Ru$_2$CuNi [P3m1, trigonal]
functional: MACE-MPA-0 (machine-learned potential)
B$_0$: 210 GPa

Sc$_4$AgRh$_3$ [Im-3m, cubic]
functional: PET-OMAD-S (machine-learned potential)
formation energy: -0.80 eV per atom

cubic AlSb, +3% [001] uniaxial strain
functional: PBE
elastic strain energy: 4.894 meV atom⁻¹
axial stress under uniaxial loading (tensile positive): 1.762 GPa

1T-SnSe$_2$
functional: PBE+D3(BJ)
B$_0$: 35 GPa

zinc blende GaAs [F-43m, cubic], uniaxial ε_[001] = +3%, ε$_⊥$ = 0
functional: PBEsol
average nearest-neighbour interatomic distance: 2.489 Å
shortest As–neighbor distance in the first coordination shell: 2.489 Å
maximum distance from As to its first-shell neighbors: 2.489 Å

hcp Re [P6$_3$/mmc, hexagonal]
functional: SevenNet-l3i5 (machine-learned potential)
volume: 15.1 Å^3/atom
observed: volume = 14.71 Å³/atom (diffraction)

NbRu$_2$Al [P4/mmm, tetragonal]
functional: PBEsol
elastic stiffness c13: 156.9 GPa
elastic stiffness c33: 424.4 GPa
elastic stiffness c44: 107.3 GPa
direction-averaged Drude plasma frequency: 3.892 eV
intraband plasma energy for polarisation parallel to the basal plane: 4.407 eV
c-axis Drude plasma frequency: 2.568 eV

NiAs-type VP
functional: r2SCAN
resistivity ρ at 300 K: 29.3 micro-ohm cm

ZrNbN [P3m1]
functional: PBEsol
elastic stiffness c13: 122.3 GPa
elastic stiffness c33: 396.8 GPa
elastic stiffness c44: 83.21 GPa
direction-averaged Drude plasma frequency: 2.800 eV
intraband plasma energy for polarisation parallel to the basal plane: 2.618 eV
c-axis Drude plasma frequency: 3.134 eV

TaSi2C3 [P3m1]
functional: PET-OMat-S (machine-learned potential)
volume: 11.7 Å^3/atom

InTe [Fm-3m, cubic]
functional: r2SCAN
DOS near E$_F$ (about ±0.2 eV): 0.473 states/eV per atom
⟨v$_F$⟩: 9.550 10⁵ m/s
direction-averaged Drude plasma frequency: 6.622 eV
directionally averaged resistivity–mean free path product: 12.16 10⁻¹⁶ Ω m²

VB$_2$ [P6/mmm, hexagonal], constrained to the TaB$_2$ lattice
functional: r2SCAN
B$_0$: 145 GPa
observed: unstrained VB2 (P6/mmm): bulk modulus = 322 GPa

NiRhAl$_2$ [P4/mmm, tetragonal]
functional: MACE-MPA-0 (machine-learned potential)
elastic stiffness c44: 112.4 GPa
isotropic Poisson ratio (VRH): 0.318
polycrystalline longitudinal elastic wave velocity v$_l$: 6.452 km/s
polycrystalline transverse sound velocity: 3.336 km/s
Θ$_D$ (elastic): 474.2 K

AlB2-type MgB$_2$, -1.6% isotropic strain within the (11-20) plane
functional: PBEsol
lowest optical phonon frequency at Γ (imaginary shown as negative): 354.8 cm⁻¹
EPC constant λ: 0.560
electron MFP at 300 K: 21.58 nm
observed: unstrained MgB2 (P6/mmm): electron–phonon coupling constant = 0.9 (by McMillan's formula, from measured Tc and average phonon energy, mu* = 0.1 assumed)

HfPtSi [F-43m, cubic]
functional: GW (G0W0@PBE)
computed energy gap: 1.69 eV

LiBaBi [P63/mmc], on the lattice of LiBaSb
functional: GW (G0W0@PBE)
computed E$_g$^dir: 1.010 eV